{"compound": "BePbS₂", "space_group": "No. 26", "method": "PBEsol+U", "remark": "without LO-TO splitting", "highest zone-center phonon frequency [cm⁻¹]": 569}
{"compound": "CaF2", "space_group": "Fm-3m", "system": "+2% biaxial strain in the (110) plane", "method": "r²SCAN", "remark": "without LO-TO splitting", "highest zone-center phonon frequency [cm⁻¹]": 324, "measured": "unstrained CaF2 (fluorite, Fm-3m): highest zone-centre phonon 323 cm⁻¹ (single crystal, 300 K, Raman spectroscopy)"}
{"compound": "In₂Al₂NP₃", "space_group": "No. 38", "method": "GGA-PBEsol", "remark": "without LO-TO splitting", "highest zone-center phonon frequency [cm⁻¹]": 587}
{"compound": "Cd₄S₃Te", "space_group": "No. 115", "method": "r²SCAN", "remark": "without LO-TO splitting", "highest zone-center phonon frequency [cm⁻¹]": 273}
{"compound": "Mg₄RhPd₂Au", "space_group": "No. 166", "system": "+2% [0001] uniaxial strain, lateral dimensions fixed", "method": "GGA-PBEsol", "remark": "without LO-TO splitting", "highest zone-center phonon frequency [cm⁻¹]": 294}
{"compound": "TiRhAl₂", "space_group": "No. 139", "system": "under an applied pressure of 4.5 GPa", "method": "GGA-PBEsol", "remark": "without LO-TO splitting", "highest zone-center phonon frequency [cm⁻¹]": 365}
{"compound": "AgCNS", "space_group": "No. 58", "system": "(001) plane strained biaxially by +1.5%, remaining dimensions unchanged", "method": "r²SCAN", "remark": "without LO-TO splitting", "highest zone-center phonon frequency [cm⁻¹]": 2178, "measured": "unstrained AgCNS (C2/c): highest zone-centre phonon 2150 cm⁻¹ (powder, Raman)"}
{"compound": "Nb2AuC", "space_group": "R-3m", "method": "HSE", "remark": "without LO-TO splitting", "highest zone-center phonon frequency [cm⁻¹]": 668}
{"compound": "AgTaO3", "space_group": "R-3c", "method": "GGA-PBEsol", "remark": "without LO-TO splitting", "highest zone-center phonon frequency [cm⁻¹]": 904}
{"compound": "SrHgIn₂Ge", "space_group": "No. 107", "system": "(110) plane strained biaxially by -2.4%, remaining dimensions unchanged", "method": "HSE", "remark": "without LO-TO splitting", "highest zone-center phonon frequency [cm⁻¹]": 204}
{"compound": "Li₂Hg₂PSb", "space_group": "No. 160", "system": "-1.5% [1-100] uniaxial strain", "method": "GGA-PBEsol", "remark": "without LO-TO splitting", "highest zone-center phonon frequency [cm⁻¹]": 302}
{"compound": "HfVWSi₆", "space_group": "No. 42", "method": "GGA-PBEsol", "remark": "without LO-TO splitting", "highest zone-center phonon frequency [cm⁻¹]": 404}
{"compound": "BeCdGe₂P₄", "space_group": "No. 82", "method": "r²SCAN", "remark": "without LO-TO splitting", "highest zone-center phonon frequency [cm⁻¹]": 520}
{"compound": "LuSbI₆", "space_group": "No. 5", "system": "under biaxial strain of -1% in the (001) plane", "method": "r²SCAN+D3(BJ)", "remark": "without LO-TO splitting", "highest zone-center phonon frequency [cm⁻¹]": 163}
{"compound": "CsZn4P3", "space_group": "P4/mmm", "method": "GGA-PBEsol", "remark": "without LO-TO splitting", "highest zone-center phonon frequency [cm⁻¹]": 315}
{"compound": "InBSb₂", "space_group": "No. 25", "method": "HSE", "remark": "without LO-TO splitting", "highest zone-center phonon frequency [cm⁻¹]": 214}
{"compound": "CuAl2-type FeGe₂", "system": "under biaxial strain of +1.6% in the (110) plane", "method": "r²SCAN", "remark": "without LO-TO splitting", "highest zone-center phonon frequency [cm⁻¹]": 280}
{"compound": "Na₂Li₄PSb", "space_group": "No. 25", "method": "optPBE-vdW", "remark": "without LO-TO splitting", "highest zone-center phonon frequency [cm⁻¹]": 447}
{"compound": "MoV₂C₂", "space_group": "No. 166", "method": "r²SCAN", "remark": "without LO-TO splitting", "highest zone-center phonon frequency [cm⁻¹]": 640}
{"compound": "Pb4SnTe5", "space_group": "R-3m", "system": "-3% biaxial strain in the (0001) plane, other dimensions held", "method": "GFN1-xTB (tight binding)", "remark": "without LO-TO splitting", "highest zone-center phonon frequency [cm⁻¹]": 207}
{"compound": "Ir₆Zn₃ZrAl₂", "space_group": "No. 71", "system": "under biaxial strain of -1.5% in the (100) plane", "method": "GGA-PBEsol", "remark": "without LO-TO splitting", "highest zone-center phonon frequency [cm⁻¹]": 361}
{"compound": "CrCu₄In", "space_group": "No. 216", "method": "PET-OMat-S (machine-learned potential)", "remark": "without LO-TO splitting", "highest zone-center phonon frequency [cm⁻¹]": 323}
{"compound": "InGaS₂Se", "space_group": "No. 36", "method": "HSE06+D3(BJ)", "remark": "without LO-TO splitting", "highest zone-center phonon frequency [cm⁻¹]": 401}
{"compound": "AtCl₃", "space_group": "No. 36", "system": "[100], [001] shear strain component = +3.6%", "method": "HSE06+D3", "remark": "doubtful: it relaxed to a cell whose proportions differ from the given one's by over 8%; without LO-TO splitting", "highest zone-center phonon frequency [cm⁻¹]": 334}